{"compound": "cubic RuO4", "method": "PET-MAD-S 1.6+D3(BJ) (machine-learned potential)", "V/N [Å3/atom]": 15.2}
{"compound": "Nb2AsP", "space_group": "Imm2", "system": "-2.25% biaxial strain in the (001) plane", "method": "PET-OMat-S (machine-learned potential)", "V/N [Å3/atom]": 16.6}
{"compound": "wurtzite ZnTe", "method": "TPSS", "calculated lowest direct bandgap [eV]": 1.601, "measured": "ZnTe (P63mc): band gap 2.3 eV (nanostructure, micro-photoluminescence of single nanowires at room temperature)"}
{"compound": "Sr3SSe2", "space_group": "P-6m2", "system": "on the lattice of Ca3SSe2", "method": "DFT (LDA)", "calculated lowest direct bandgap [eV]": 2.260}
{"compound": "Mn2NF", "space_group": "R-3m, no. 166", "system": "keeping the Fe2NF lattice", "method": "DFT-PBE", "electronic density of states near the Fermi level (within about 0.2 eV) [states/eV per atom]": 0.653, "⟨v_F⟩ [10⁵ m/s]": 2.432, "spin polarisation of the electronic states near the Fermi level [%]": -40.16, "largest local spin magnetic moment μ_spin [Bohr magnetons]": 2.413}
{"compound": "Ti6AlSiC4", "space_group": "P-6m2, no. 187", "method": "DFT-PBE", "electronic density of states near the Fermi level (within about 0.4 eV) [states/eV per atom]": 0.309}
{"compound": "Sr2ZrRuO6", "space_group": "I4/m, no. 87", "system": "+3.6% isotropic strain within the (001) plane", "method": "TPSS", "magnetic moment [Bohr magnetons per atom]": 0.20}
{"compound": "Hg2SeS", "space_group": "P-4m2", "system": "-1.2% biaxial strain in the (100) plane", "method": "DFT-PBE", "E_strained − E_unstrained [meV/atom]": 1.874, "mean in-plane normal stress in the tension-positive convention [GPa]": -0.872}
{"compound": "face-centered cubic Ag", "system": "ε_[110] = -1.5%, uniaxial", "method": "EAM (force field)", "V/N [Å3/atom]": 17.0, "measured": "unstrained Ag (Fm-3m): volume 16.87 Å³/atom (diffraction)"}
{"compound": "Ag7Cd", "space_group": "Cmmm, no. 65", "system": "-1% isotropic strain within the (010) plane", "method": "PET-OMat-S (machine-learned potential)", "V/N [Å3/atom]": 18.1}
{"compound": "Pt2Ni2GeSi", "space_group": "Cm, no. 8", "system": "keeping the Pt2Pd2GeSi lattice", "method": "DFT-PBEsol", "average nearest-neighbour interatomic distance [Å]": 2.429, "mean Ni-site bond distance (CN = 10) [Å]": 2.698}
{"compound": "In3Cu5O4", "space_group": "Cm, no. 8", "method": "SCAN", "remark": "doubtful", "electronic density of states near the Fermi level (within about 0.4 eV) [states/eV per atom]": 0.194}
{"compound": "HfGeSi2O8", "space_group": "P2, no. 3", "method": "HSE06@PBE", "calculated energy band gap [eV]": 5.60}
{"compound": "Zn3HgS2Se2", "space_group": "Cm", "method": "GLLB-SC", "electron effective mass m* [m₀]": 0.12}
{"compound": "NiCu2Al", "space_group": "R-3m", "method": "DFT-PBEsol", "basal-plane ρλ [10⁻¹⁶ Ω m²]": 7.166, "c-axis resistivity–mean free path product [10⁻¹⁶ Ω m²]": 12.41}
{"compound": "WTe2", "system": "sheet, +1.5% uniaxial strain along a shortest lattice vector", "method": "DFT-PBE", "electron effective mass m* [m₀]": 0.30}